Simulation summary

When Sb2Te2Se (R-3m) is measured, the volume is 30.32 Å³/atom (302 K, diffraction). Within r2SCAN+rVV10, tetradymite-type Sb2Te2Se [R-3m] is found to have a volume of 31.1 Å³/atom.